DFT results

[PBEsol] ScCuO2 (space group C2/m) (remark: doubtful: it relaxed to a cell whose proportions differ from the given one's by over 8%): theoretical VBM–CBM gap = 2.21 eV; vs experimental value: ScCuO2 (phase not stated): optical gap = 3.3 eV
[PBEsol] GaAl2BSb4 (space group P3m1): theoretical VBM–CBM gap = 0.00 eV
[GLLB-SC] ordered Mg0.5Zn0.5O (space group P-6m2), at 4 GPa: theoretical VBM–CBM gap = 3.14 eV; vs experimental value: Mg0.5Zn0.5O (alloy): band gap = 4.5 eV (film, metastable solid solution)
[r2SCAN] Ta3W2Mo (space group P2/m): theoretical VBM–CBM gap = 0.00 eV
[HISS] Rb2ZrClI3Br2 (space group Cm): theoretical VBM–CBM gap = 3.34 eV
[r2SCAN] Ta2W2CN3 (space group Pm): theoretical VBM–CBM gap = 0.00 eV
[HSE06] VCo2Zn (space group P4/mmm), +4.5% shear strain between [110] and [001]: theoretical VBM–CBM gap = 0.00 eV
[HSE06] BaRh3Al2 (space group P6/mmm), on the lattice of BaRh3Sn2: theoretical VBM–CBM gap = 0.00 eV
[r2SCAN] TiFe2Co2Au (space group Imm2), -1% biaxial strain in the (001) plane (remark: doubtful): theoretical VBM–CBM gap = 0.00 eV
[LDA] ZrMo3C2N2 (space group Pmmm): theoretical VBM–CBM gap = 0.00 eV
[HSE06] SrCuYS3 (space group Cmcm), on the lattice of SrCuBiS3: theoretical VBM–CBM gap = 2.36 eV
[HSE06] Al4N2PAs (space group Cm): theoretical VBM–CBM gap = 0.00 eV
[HSE06] LaLu3S8 (space group P1): theoretical VBM–CBM gap = 2.82 eV
[HSE06] ordered Sc0.5Al0.5N (space group P4/mmm), +1.2% biaxial strain in the (001) plane: theoretical VBM–CBM gap = 1.86 eV
[HSE12s] α-CuGaO2: theoretical VBM–CBM gap = 2.82 eV; vs experimental value: band gap = 2.55 eV (powder, optical absorption)
[r2SCAN] W4Nb3 (space group R-3m): theoretical VBM–CBM gap = 0.00 eV